* CdGaBiTe (R3m): LDA density of electronic states g(E) within roughly 0.2 eV on either side of the Fermi level 0.046 states/eV per atom
* Lu2NiIrAl4 (Amm2), -1.5% biaxial strain in the (010) plane: r2SCAN density of electronic states g(E) within roughly 0.2 eV on either side of the Fermi level 0.493 states/eV per atom, strain energy per atom 4.337 meV per atom, average in-plane stress (σxx + σyy)/2 (tensile > 0) -2.353 GPa
* MoPt5 (P4/mmm), on the lattice of CrPt5: PBEsol density of electronic states g(E) within roughly 0.2 eV on either side of the Fermi level 1.145 states/eV per atom
* triuranium silicide (U3Si) (I4/mcm, No. 140): r2SCAN-L density of electronic states g(E) within roughly 0.2 eV on either side of the Fermi level 2.127 states/eV per atom, relative energy vs. the Pm-3m polymorph -24.49 meV per atom
* AlGa3AsSb3 (P3m1), +2% biaxial strain in the (0001) plane: PBEsol density of electronic states g(E) within roughly 0.2 eV on either side of the Fermi level 0.047 states/eV per atom, strain energy per atom 7.739 meV per atom, average in-plane stress (σxx + σyy)/2 (tensile > 0) 2.292 GPa
* Nb3Pt5 (P4/mmm, No. 123): r2SCAN+rVV10 density of electronic states g(E) within roughly 0.2 eV on either side of the Fermi level 0.610 states/eV per atom
* In6Ga2N (Fm-3m, No. 225), constrained to the Sc6Ga2N lattice: r2SCAN (remark: doubtful) density of electronic states g(E) within roughly 0.2 eV on either side of the Fermi level 0.282 states/eV per atom
* HfNb2WC3 (R3m, No. 160): SOGGA11 density of electronic states g(E) within roughly 0.2 eV on either side of the Fermi level 0.363 states/eV per atom
* Pt3Ir2Co5 (P3m1, No. 156), (0001) biaxial strain, ε = +2.25%: PBEsol density of electronic states g(E) within roughly 0.2 eV on either side of the Fermi level 1.250 states/eV per atom, spin polarisation in the vicinity of the Fermi level -21.65 %, maximum local spin moment 1.921 μ_B, average in-plane stress (σxx + σyy)/2 (tensile > 0) 10.63 GPa
* V2Se (P4/nmm, No. 129), ε_[001] = +2.4%, uniaxial: HSEsol density of electronic states g(E) within roughly 0.2 eV on either side of the Fermi level 0.489 states/eV per atom
* SrPd2Pb2 (P4/nmm): SCAN+rVV10 density of electronic states g(E) within roughly 0.2 eV on either side of the Fermi level 0.511 states/eV per atom
* ZrMn4In (F-43m), spins tetrahedral: LDA density of electronic states g(E) within roughly 0.2 eV on either side of the Fermi level 1.547 states/eV per atom, maximum local spin moment 0.026 μ_B
* 1T-VSeS: LDA (VWN) density of electronic states g(E) within roughly 0.2 eV on either side of the Fermi level 0.836 states/eV per atom, average electron speed at the Fermi level 2.711 10⁵ m/s
* silicon diselenide (SiSe2) (Fd-3m, No. 227): r2SCAN+D3(BJ) density of electronic states g(E) within roughly 0.2 eV on either side of the Fermi level 0.813 states/eV per atom
* L10 CoPt, (001) biaxial strain, ε = -2.25%: OFR2 density of electronic states g(E) within roughly 0.2 eV on either side of the Fermi level 0.838 states/eV per atom, average electron speed at the Fermi level 4.464 10⁵ m/s, spin polarisation in the vicinity of the Fermi level -56.65 %, maximum local spin moment 1.886 μ_B, average in-plane stress (σxx + σyy)/2 (tensile > 0) -11.17 GPa; vs measured: CoPt (P4/mmm): ordered moment 1.7 μB (for Co, on a powder)
* Mn4WIn3 (P4/mmm, No. 123): MS-B86bl density of electronic states g(E) within roughly 0.2 eV on either side of the Fermi level 0.788 states/eV per atom, spin polarisation in the vicinity of the Fermi level -21.82 %, maximum local spin moment 3.370 μ_B
* Y6Te2S (C2/m, No. 12): PBEsol (remark: doubtful: the cell's symmetry or starting geometry may have kept it from a lower structure) density of electronic states g(E) within roughly 0.2 eV on either side of the Fermi level 1.139 states/eV per atom
* C15 ZrCo2, (001) biaxial strain, ε = +1%: r2SCAN density of electronic states g(E) within roughly 0.2 eV on either side of the Fermi level 1.232 states/eV per atom, strain energy per atom 2.619 meV per atom, average in-plane stress (σxx + σyy)/2 (tensile > 0) 3.005 GPa
* NbV2Se4Te2 (P3m1): HSE06+D3(BJ) density of electronic states g(E) within roughly 0.2 eV on either side of the Fermi level 0.136 states/eV per atom, spin polarisation in the vicinity of the Fermi level 11.50 %, maximum local spin moment 1.367 μ_B
* MoIr2 (P6/mmm, No. 191), constrained to the MoNi2 lattice: WC density of electronic states g(E) within roughly 0.2 eV on either side of the Fermi level 0.685 states/eV per atom
* Sc6O (P-31m), -3.6% biaxial strain in the (0001) plane, other dimensions held: PBEsol density of electronic states g(E) within roughly 0.2 eV on either side of the Fermi level 1.452 states/eV per atom, strain energy per atom 32.71 meV per atom, average in-plane stress (σxx + σyy)/2 (tensile > 0) -7.551 GPa
* La4RhAg3 (Pmm2): HSEsol density of electronic states g(E) within roughly 0.2 eV on either side of the Fermi level 0.629 states/eV per atom
* SrAu2Zn2 (P4/nmm, No. 129): PBEsol+D3(BJ) density of electronic states g(E) within roughly 0.2 eV on either side of the Fermi level 0.456 states/eV per atom
* TiV2Ta3Ge3 (Amm2), +2.25% shear strain between [001] and [100]: PBEsol density of electronic states g(E) within roughly 0.2 eV on either side of the Fermi level 0.870 states/eV per atom, spin polarisation in the vicinity of the Fermi level 18.61 %, maximum local spin moment 0.794 μ_B, strain energy per atom 3.033 meV per atom, tangential stress 2.786 GPa